DFT results

1. cesium mercury tin sulfide (Cs₂HgSn₃S₈) [P2₁2₁2₁]: revPBE (remark: it relaxed far from the starting structure) theoretical energy gap 1.9 eV; vs expt.: band gap = 2.72 eV (orthorhombic)
2. Sc3CrO6 [R-3]: RPBE highest Γ phonon frequency (with NAC) 677 cm-1
3. KV4O10 [Cmcm]: LAK a 3.651 angstrom, unit-cell parameter b 11.568 angstrom, length of lattice vector c 18.989 angstrom; vs expt.: a = 3.678, b = 11.612, c = 18.633 Å (diffraction, on the paper's own axes)
4. CdI2-type cobalt(II) iodide: r²SCAN0 heat of formation -0.8 eV per atom; vs expt.: formation enthalpy = -88.7 kJ/mol (298 K)
5. lithium nitrate (LiNO₃) [R-3c]: DFT (LDA) a 4.590 angstrom, length of lattice vector c 14.326 angstrom; vs expt.: a = 4.68, c = 15.23 Å (G0_1 type)
6. m-hafnium oxide: r²SCANh theoretical energy gap 5.5 eV; vs expt.: band gap = 5.7 eV (monoclinic)
7. iridium (Ir): DFT-PBE G (polycrystalline average) 221 GPa, aggregate Young's modulus 548 GPa, ν (polycrystalline) 0.239, C11 586 GPa, C12 232 GPa, C13 232 GPa; vs expt.: shear modulus = 210 GPa (fcc, 298 K, annealed), Young's modulus = 524 GPa (annealed), Poisson's ratio = 0.26 (fcc, 298 K, annealed), C11 = 580 GPa (fcc, 298 K), C12 = 242 GPa (single crystal, 300 K)
8. MnP-type rhodium germanide: DFT-r2SCAN cohesive energy E_coh 5.21 eV per atom
9. Y-124 (Y124): LAK (remark: in its own antiferromagnetic order) net spin moment 0.0 Bohr magnetons per atom
10. K3SbS4 [Cmc21]: B3LYP (remark: the highest polar mode's) zone-center TO phonon frequency 366 cm-1
11. barium manganese antimonide (BaMn₂Sb₂) [I4/mmm]: DFT (LDA) a 4.215 angstrom, length of lattice vector c 13.457 angstrom; vs expt.: a = 4.397, c = 14.33 Å (tetragonal ThCr2Si2-type, single crystal, 300 K, single-crystal XRD)
12. orthorhombic lead bromide, after r2SCAN+rVV10 structural relaxation: evGW0 theoretical energy gap 4.8 eV; vs expt.: band gap = 4.1 eV (8 K, two-photon excitation spectroscopy)
13. Na₂Mg(CO₃)₂ [R-3]: rVV10 C33 105 GPa, C44 23.6 GPa, C66 64.9 GPa
14. Au2HfAl [Fm-3m]: r²SCANh heat of formation -0.5 eV per atom
15. Na₃WO₄Cl [P4/nmm], with r2SCAN cell and atomic positions: LC-ωPBE theoretical smallest direct band-gap energy Eg,dir 11.78 eV
16. NaCl-type cerium nitride: OFR2 a 5.027 angstrom; vs expt.: a = 5.022 Å (powder)
17. MgCu2-type ZrFe₂: HSEsol heat of formation -0.1 eV per atom; vs expt.: formation enthalpy = -75 kJ/mol
18. trigonal cesium antimony chloride [P321], after r2SCAN+rVV10 structural relaxation: DFT-HSE06 theoretical energy gap 2.9 eV; vs expt.: band gap = 2.96 eV (powder, diffuse reflectance)
19. Fe2CoGa [F-43m]: DFT-HSE06 local spin moment on Fe 3.23 μ_B, local spin moment on Co 1.90 μ_B
20. NaIn(TeO₃)₂ [Pbca], with r2SCAN cell and atomic positions: mBJ theoretical smallest direct band-gap energy Eg,dir 4.20 eV
21. AlB2-type zirconium diboride [P6/mmm]: MACE-MPA-0 (a learned potential that was trained on PBE), at its own relaxed structure and not DFT's heat of formation -1.0 eV per atom; vs expt.: formation enthalpy = -322.6 kJ/mol (single crystal, 298.15 K, recommended value)
22. Ce-Pt compound CePt [Cmcm]: r²SCAN+rVV10 cell volume per atom 24 Å³/atom; vs expt.: volume = 23.78 Å³/atom (diffraction)
23. tin arsenide (Sn₄As₃) [R-3m]: optB86b-vdW cell volume per atom 25 Å³/atom; vs expt.: volume = 24.76 Å³/atom (diffraction)
24. KY(TeO3)2 [Pnma], on the r2SCAN structure: PBE0 theoretical energy gap 5.0 eV